First-principles data

PBE predicts that NW in P6$_3$mc has a V/N of 10.1 Å³/atom. In experiments on NW (P-6m2), the volume is 10.23 Å³/atom (diffraction). WC predicts that CdZn3S2Se2 in P3m1 (-3.6% biaxial strain in the (0001) plane) has a V/N of 21.0 Å³/atom. MACE-MPA-0 (machine-learned potential) predicts that ordered EuZr$_{0.5}$Ti$_{0.5}$O$_3$ in P4/mmm has a V/N of 13.6 Å³/atom. PBE+D3(BJ) predicts that GeMg$_3$O$_6$Sn$_2$ in Pmm2 (pressure: 6 GPa) has a V/N of 13.1 Å³/atom. PET-OMat-S+D3(BJ) (machine-learned potential) gives SSeSn in C2/m a V/N of 24.4 Å³/atom. r2SCAN gives HgCdSe2 in P3m1 a V/N of 29.3 Å³/atom. optB88-vdW predicts that Au has a V/N of 17.9 Å³/atom. In experiments on Au (Fm-3m), the volume is 16.96 Å³/atom (diffraction). PBEsol gives wurtzite InN in P63mc (-2.4% biaxial strain in the (11-20) plane) a V/N of 15.1 Å³/atom. Experimentally, unstrained InN (P63mc) has a volume of 15.39 Å³/atom (diffraction). PBEsol gives ordered Sc$_{0.5}$Al$_{0.5}$Fe$_2$N in P$\bar{6}$m2 (remark: not the ground state) a V/N of 11.0 Å³/atom. vdW-DF-C09 gives Al$_2$Cu in P4/mmm a V/N of 16.3 Å³/atom. When Al2Cu (I4/mcm) is measured, the volume is 14.96 Å³/atom (diffraction). r²SCAN+rVV10 gives GeTa in F$\bar{4}$3m a V/N of 24.5 Å³/atom. PBE gives ordered Sr$_{0.5}$Ca$_{0.5}$Zr$_{0.5}$Ti$_{0.5}$O$_3$ in P4/n (-2.4% axial strain in the [110] direction) a V/N of 12.6 Å³/atom. PBEsol gives ordered Ge$_{0.2}$Si$_{0.8}$ in R3m a V/N of 20.5 Å³/atom. PBE+D3(BJ) gives AuF$_4$In in Cmmm a V/N of 17.4 Å³/atom. CHGNet 0.3.0 (machine-learned potential) gives body-centered cubic Na a V/N of 37.3 Å³/atom. As measured, it has a volume of 37.71 Å³/atom (5 K, diffraction). PET-OMAD-S (machine-learned potential) predicts that CMoNTi in P3m1 has a V/N of 10.0 Å³/atom. PBE predicts that AlCuPt in F$\bar{4}$3m has a V/N of 16.0 Å³/atom. PBEsol predicts that BaPbTi2O6 in Pm has a V/N of 12.6 Å³/atom. PET-OMat-S+D3(BJ) (machine-learned potential) gives ordered Ge$_{1.5}$Si$_{1.5}$N$_4$ in R$\bar{3}$m a V/N of 9.1 Å³/atom. PET-OMat-S (machine-learned potential) predicts that Ba2LaSbO6 in R-3 (-2% biaxial strain in the (0001) plane) has a V/N of 16.3 Å³/atom. PBEsol predicts that ordered In$_{0.5}$Al$_{0.5}$Sb in P$\bar{4}$m2 (+1.6% axial strain in the [001] direction) has a V/N of 31.7 Å³/atom. PBEsol gives rock-salt CdS in Fm-3m a V/N of 19.8 Å³/atom. As measured, CdS (F-43m) has a volume of 24.81 Å³/atom (diffraction). SevenNet-l3i5 (machine-learned potential) gives Hg$_2$MgS$_2$Se in P3m1 a V/N of 27.0 Å³/atom. PBEsol predicts that Mo$_3$NbO$_8$ in C222 has a V/N of 12.7 Å³/atom.